* HfTiC₂ in P4/nmm, tetragonal, Cᵢ×, 32-atom cell, chemical potentials of the pure elements: GGA-PBEsol formation energy 2.6 eV
* Ta₆Nb (101̄0) surface in R3̄, rhombohedral, 10.6-Å-thick slab: r²SCAN surface energy 2.7 J/m²
* CsCl-type LaTl in Pm-3m, (110) surface, 8.3 Å film: r²SCAN+SOC density of states within about 0.2 eV of the Fermi level 1.330 states/eV per atom
* Nb₂Cr₃Si in P6₃/mmc, hexagonal, V_{Nb}×, calculated in a cell of 36 atoms: r²SCAN density of states within about 0.4 eV of the Fermi level 0.648 states/eV per atom
* Ba₂BiSb₃O₈ in Cm, monoclinic: r²SCAN+D3(BJ) volume 20 Å³ per atom
* Ba₂Ag₃Al₄Sn in P4̄m2, tetragonal, V_{Ba}×, 30-atom cell, chemical potentials of the pure elements: r²SCAN+SOC (remark: doubtful: it includes the strain energy of another functional's geometry) formation energy 3.3 eV
* Hf₂Ta₂C₃ (001) surface in C2/m, monoclinic, 5.3-Å-thick slab: r²SCAN mean distance to the nearest neighbour 2.149 Å, distance between the film's outermost nuclei 3.567 Å, shortest distance between two atoms 2.046 Å
* Ga5PAs3Sb in Imm2: r²SCAN mean electron effective mass 0.06 electron masses
* Zr₃NbCu₂ (101) surface in P4/mmm, tetragonal, 9.3-Å-thick slab: r²SCAN+D3(BJ)-ATM work function 3.7 eV
* Pd7SnGe2 in Fmmm, Pt substituting for Pd (11-fold site), 1 in 21: SOGGA substitution energy 0.1 eV
* MgTi3O6 in R-3, (11-20) surface, 10.3 Å film: r²SCAN+rVV10 electron affinity 3.9 eV
* Ti₃MoC₄ in R3̄m, rhombohedral: MACE-MPA-0 (machine-learned potential) shear modulus (Hill average) 200.1 GPa, Young's modulus (Hill average) 489.6 GPa, elastic constant C11 557.8 GPa, elastic constant C12 162.1 GPa, elastic constant C13 179.5 GPa, elastic constant C33 499.7 GPa
* Na₂LaBiTe₄ in P2/m, monoclinic, V_{Na}× (site 2 of 2), calculated in a cell of 32 atoms: HSE computed widest gap near the Fermi level 1.706 eV, computed gap between filled and empty levels 0.000 eV
* PdPtGe (100) surface in P4/nmm, tetragonal, 7.7-Å-thick slab: PET-OMAD-S (machine-learned potential) surface energy 1.4 J/m²
* Ca₅As₄P₄ in C2/m, monoclinic: GGA-PBEsol volume 23 Å³ per atom
* Sc3HfAl8 in R3m, Mg substituting for Sc (next to 12 Al, 1 Hf and 3 Sc), 1 in 12: HSEsol density of states within about 0.4 eV of the Fermi level 0.382 states/eV per atom
* Mo₃CoNi₂Si₃ in Imm2, orthorhombic: DFT-LDA density of states within about 0.2 eV of the Fermi level 0.862 states/eV per atom
* TaW₃Mo₄ in P2/m, monoclinic: DFT-LDA formation energy -0.1 eV per atom
* La6MnRu11Sb12 in Cmm2: GGA-PBEsol density of states within about 0.4 eV of the Fermi level 0.673 states/eV per atom, spin polarisation near the Fermi level -9.41 %, largest spin moment on one atom 2.624 μB
* IrRh₂In₄, film with its surfaces parallel to the (101̄1) planes, slab thickness of about 8 Å, indexed in the ordered cell, In atoms nearest the surface replaced with Pb: GGA-PBEsol work function 4.3 eV
* Sc₃P₂ (010) surface in Pnma, orthorhombic, 7.5-Å-thick slab: r²SCAN mean distance to the nearest neighbour 2.598 Å, distance between the film's outermost nuclei 5.959 Å, shortest distance between two atoms 2.558 Å
* Na₂LiAu₃ in P6₃/mmc, hexagonal, Ag_{Na}, 1/12 substitution: r²SCAN substitution energy 0.7 eV
* V₈W in I4/mmm, tetragonal: MACE-MPA-0 (machine-learned potential) bulk modulus 197 GPa
* Mo₂S₃Se in Pmc2₁, orthorhombic, Cuᵢ×, calculated in a cell of 24 atoms: rVV10 computed widest gap near the Fermi level 0.543 eV, computed gap between filled and empty levels 0.000 eV [experiment: Mo2S3Se (alloy, P63/mmc): optical gap = 1.79 eV (1 layer, photoluminescence)]